K2Cd(SeCN)4·2H2O (C2/c): calculated and measured properties

Volume. Experiment gives 18.75 Å³/atom (170 K, diffraction). Calculations give 18.07 Å³/atom with r²SCAN+rVV10.